HSEsol predicts that monoclinic scandium aluminum gallium nitride (Sc2AlGa3N6) (Cm) (under 1.5 GPa pressure) has a calculated minimum direct energy gap of 3.131 eV.
DFT-PBE gives Ga2AlN3 (P3m1) (P3m1 order with 33% unlike pairs) a volume per atom of 11.4 Å³ per atom.
DFT-PBEsol gives tetragonal gadolinium yttrium silicide (GdYSi4) (I-4m2) ([001], [100] shear strain component = +3.38%) a density of states N(E) averaged over approximately E_F ± 0.2 eV of 0.469 states/eV per atom, a degree of spin polarisation around E_F of -13.45 %, a largest atomic spin magnetic moment of 6.724 μB, a strain energy per atom of 1.897 meV atom⁻¹ and a shear stress τ of 0.981 GPa.
RPBE predicts that cubic barium yttrium niobium oxide (Ba2YNbO6) (Fm-3m) (biaxial ε_∥ = -0.5%, (111) plane) has a volume per atom of 15.8 Å³ per atom. Experiment gives unstrained Ba2YNbO6 (Fm-3m) a volume of 14.99 Å³/atom (diffraction).
PET-OMat-S (machine-learned potential) gives cubic Co3O4 a volume per atom of 9.6 Å³ per atom. Measurements on it find a volume of 9.37 Å³/atom (diffraction).
DFT-PBEsol predicts that gamma-VH2 (Fm-3m) has a volume per atom of 6.1 Å³ per atom. In the lab, it shows a volume of 6.49 Å³/atom (diffraction).
DFT-PBEsol predicts that orthorhombic ordered Ta0.25Nb0.75O2 (Cmmm) (uniaxial strain ∥ [001]: +1%, transverse dimensions constant) has a calculated electronic band gap of 0.00 eV.
DFT-PBE gives cubic barium zirconium lead oxide (Ba2ZrPbO6) (Fm-3m) (biaxial ε_∥ = +0.75%, (111) plane) a hole effective mass m_h* harmonically averaged over directions of 1.280 m0.
DFT (r2SCAN) gives BaCo2O3 (Cmmm) a magnetic moment per atom of 0.00 μB/atom.
DFT-PBEsol predicts that rhombohedral tantalum tungsten carbide (Ta4WC5) (R-3m) has a volumetric mass density of 14.85 g/cm3, a mean distance to the closest neighbouring atom of 2.205 Å, a cell length a of 3.127 Å, a c-axis lattice parameter of 38.32 Å and an average distance from the Ta site to its 6 nearest neighbors of 2.218 Å.
PET-OMAD-S (machine-learned potential) predicts that monoclinic HfTi3Si2Ge2 (Pm) (under uniaxial strain of +2% in the [100] direction) has a volume per atom of 15.8 Å³ per atom.
DFT (r2SCAN) predicts that monoclinic Si8C5Ge3 (Pm) (under 10 GPa pressure) has a calculated electronic band gap of 0.00 eV.
DFT-PBE predicts that CdGeN2 (R3m) (-1% biaxial strain in the (0001) plane) has a volume per atom of 13.9 Å³ per atom.
DFT-PBE gives rhombohedral Cd5Zn2SSe6 (R3m) (biaxial ε_∥ = +1.5%, (10-10) plane) a hole effective mass m_h* harmonically averaged over directions of 0.255 m0.
DFT (r2SCAN) gives rhombohedral CdMg6Se3Te4 (R3m) an effective mass of electrons of 0.21 m0.
DFT-PBEsol predicts that trigonal ordered Cd0.5Zn0.5S (P3m1) has a wavenumber of the lowest-lying optical phonon at the Brillouin zone centre (negative if imaginary) of 53.83 cm⁻¹, an average high-frequency dielectric constant of 6.189 and a polarization-averaged long-wavelength refractive index of 2.488.